DFT results

When hexagonal carbon dioxide (P63/mmc, #194) is calculated with HSE06, the calculated E_gap is 5.88 eV. We ran PBEsol on monoclinic V2MnCoO7 (C2, #5) (+1.5% uniaxial strain along [010]) and found that its length of lattice vector a is 6.202 angstrom, its b is 8.581 angstrom, its cell parameter along the c axis is 4.993 angstrom, its crystal density is 4.195 g cm⁻³, its average nearest-neighbor distance ⟨d_NN⟩ is 1.780 angstrom and its min. O–1NN distance is 1.688 angstrom. When tetragonal PtAl2 (P4/mmm, #123) is calculated with vdW-DF-C09, the cell volume per atom is 17.8 Å^3/atom. In the lab, PtAl2 (Fm-3m) shows a volume of 17.20 Å³/atom (diffraction). We ran HSE06@PBE on scheelite calcium wolframate and found that its calculated E_gap is 5.84 eV. We ran PBE on stannite copper manganese tin selenide (I-42m, #121) and found that its magnetic moment is 0.60 μ_B/atom. When a free-standing 2D crystal of GaIn3Se3S is calculated with LDA, the electron effective mass m* is 0.19 m_e. When rhombohedral Sn2SeTe (R-3m, #166) (+1.5% uniaxial strain along [1-100]) is calculated with PBE, the mean strain normal to the load axis is -0.450 %. When trigonal W4S5Se3 (P3m1, #156) (-3% biaxial strain in the (0001) plane) is calculated with PBE+D3(BJ), the out-of-plane strain normal to (0001) is 1.065 %. We ran r2SCAN on a free-standing 2D crystal of iron dibromide (+3% biaxial strain in its plane) and found that its E_vac − E_F is 5.42 eV. When orthorhombic MoTaTi2Si4 (Pmm2, #25) is calculated with vdW-DF-cx, the electronic density of states near the Fermi level (within about 0.2 eV) is 0.436 states/eV per atom. We ran PET-MAD-S 1.6 (machine-learned potential) on ScBi2TiO6 (R3) (-4.5% biaxial strain in the (0001) plane) and found that its cell volume per atom is 12.4 Å^3/atom. When monoclinic FeNi (Cm, #8) (+1% biaxial strain in the (001) plane) is calculated with MEAM (force field), the energy relative to the unstrained structure is 1.709 meV per atom and the direction-averaged in-plane stress σ_ip (positive for tension) is 2.353 GPa. When zinc-blende GaN (F-43m) is calculated with GW (G0W0 from PBE), the calculated smallest direct gap is 2.881 eV. When it is measured, the band gap is 3.3 eV (cubic). When tetragonal MnCr2Ag2O7 (P-421m, #113) is calculated with PBE+U, the calculated gap between occupied and unoccupied bands at the sampled k-points (may overestimate the band gap, reported as 0 below 0.1 eV) is 0.27 eV. We ran PBE on La3Ni2Ga9 (Immm) and found that its formation enthalpy is -0.56 eV/atom. When BaCaF4 (R-3m) is calculated with PBEsol, the crystal density is 4.261 g cm⁻³, the average nearest-neighbor distance ⟨d_NN⟩ is 2.411 angstrom, the length of lattice vector a is 4.136 angstrom and the ⟨d_NN⟩ (Ca site, 8-fold coordination) is 2.435 angstrom.